{"formula": "Ni-Hf compound NiHf", "sg": "P21/m", "xc": "SevenNet-l3i5 (machine-learned potential)", "remark": "doubtful", "heat of formation [eV per atom]": -0.5, "experiment": "NiHf (Cmcm): formation enthalpy -96.6 kJ/mol, or -0.5006 eV/atom (298 K, direct synthesis calorimetry)"}
{"formula": "ZrPb3O8 (zirconium lead oxide)", "sg": "C222", "xc": "SevenNet-l3i5 (machine-learned potential)", "heat of formation [eV per atom]": -1.4}
{"formula": "BAl6P6As", "sg": "R3m", "xc": "r2SCAN meta-GGA", "heat of formation [eV per atom]": -0.6}
{"formula": "ordered Sn1.5Ge1.5Pb", "sg": "R3m", "xc": "HSE06 hybrid DFT", "heat of formation [eV per atom]": 0.1}
{"formula": "BiIn4Cu2SbTe4", "sg": "C222", "xc": "DFT (PBEsol)", "heat of formation [eV per atom]": -0.1}
{"formula": "ordered Sn0.125Ge0.625Si0.25", "sg": "Amm2", "xc": "DFT (PBEsol)", "heat of formation [eV per atom]": 0.1}
{"formula": "TiCdCu2S2Se2", "sg": "Fmm2", "xc": "DFT (PBEsol)", "heat of formation [eV per atom]": -0.6}
{"formula": "BSe", "sg": "P-3m1", "xc": "RPA@r²SCAN", "heat of formation [eV per atom]": -0.3}
{"formula": "Sc2Sr2O2S3", "sg": "C2/m", "xc": "DFT (PBEsol)", "heat of formation [eV per atom]": -2.6}
{"formula": "Ba-Ru-Ga compound BaRuGa3", "sg": "I4mm", "xc": "MACE-MPA-0 (machine-learned potential)", "heat of formation [eV per atom]": -0.3}
{"formula": "LiNbO3-type TaLiO3", "xc": "HSE06 hybrid DFT", "heat of formation [eV per atom]": -2.8, "experiment": "formation enthalpy -1416 kJ/mol (rhombohedral, powder, 298 K, oxide melt solution calorimetry with thermochemical cycle)"}
{"formula": "Pb2HgZnS4", "sg": "P3m1", "xc": "MACE-MPA-0 (machine-learned potential)", "heat of formation [eV per atom]": -0.4}
{"formula": "Sc3YO6", "sg": "R-3", "xc": "DFT (PBEsol)", "heat of formation [eV per atom]": -3.5}
{"formula": "ZrNbSn2Sb2", "sg": "P4mm", "xc": "rev-vdW-DF2", "heat of formation [eV per atom]": -0.3}
{"formula": "Ta-Rh compound TaRh", "sg": "P4/mmm", "xc": "MS2", "remark": "doubtful: it includes the strain energy of another functional's geometry", "heat of formation [eV per atom]": -0.5}
{"formula": "Hf2N2Se", "sg": "P-3m1", "xc": "vdW-DF", "remark": "doubtful: it includes the strain energy of another functional's geometry", "heat of formation [eV per atom]": -1.8}
{"formula": "Mg5Si (magnesium silicide)", "sg": "P-62m", "xc": "PET-MAD-S 1.6 (machine-learned potential)", "heat of formation [eV per atom]": 0.1}
{"formula": "TiCrSi3C5", "sg": "P3m1", "xc": "OFR2", "heat of formation [eV per atom]": -0.1}
{"formula": "InGa3Sb2As2", "sg": "Pm", "xc": "HSE06 hybrid DFT", "heat of formation [eV per atom]": -0.3}
{"formula": "Ag-Cu compound Ag7Cu", "sg": "Fmmm", "xc": "HSE06 hybrid DFT", "heat of formation [eV per atom]": 0.0}
{"formula": "Ge3Pb3C2", "sg": "R3m", "xc": "r2SCAN meta-GGA", "heat of formation [eV per atom]": 0.5}
{"formula": "Hf-Ti-Au compound HfTiAu", "sg": "P4/nmm", "xc": "DFT (PBEsol)", "heat of formation [eV per atom]": -0.4}
{"formula": "Ba2CaNbS6 (barium calcium niobium sulfide)", "sg": "C2/m", "xc": "HSE06 hybrid DFT", "remark": "doubtful: it includes the strain energy of another functional's geometry", "heat of formation [eV per atom]": -1.6}
{"formula": "Cu2Ag", "sg": "Cmcm", "xc": "DFT-LDA", "heat of formation [eV per atom]": 0.1}
{"formula": "Pt-Cu-Al compound PtCu2Al", "sg": "F-43m", "xc": "RPA@r²SCAN", "heat of formation [eV per atom]": -0.5}
{"formula": "ScGe2InSeS4", "sg": "Cm", "xc": "r2SCAN meta-GGA", "heat of formation [eV per atom]": -0.8}
{"formula": "Ba-Hg compound Ba4Hg", "sg": "I4/m", "xc": "HSE06 hybrid DFT", "heat of formation [eV per atom]": -0.2}
{"formula": "Pb3SnTe4 (lead tin telluride)", "sg": "R-3m", "xc": "HSE06 hybrid DFT", "heat of formation [eV per atom]": -0.4}
{"formula": "Co-Cu-Sn compound CoCu4Sn", "sg": "F-43m", "xc": "WC", "remark": "not the ground state; doubtful: it includes the strain energy of another functional's geometry", "heat of formation [eV per atom]": 0.2}
{"formula": "Zn3Hg2S4Se", "sg": "Imm2", "xc": "rMS-RPBEl", "remark": "doubtful: it includes the strain energy of another functional's geometry", "heat of formation [eV per atom]": -0.4}
{"formula": "KLiTe", "sg": "P-6m2", "xc": "r2SCAN meta-GGA", "heat of formation [eV per atom]": -1.2}
{"formula": "LiAlSnPbO6", "sg": "R3", "xc": "SevenNet-l3i5 (machine-learned potential)", "heat of formation [eV per atom]": -1.8}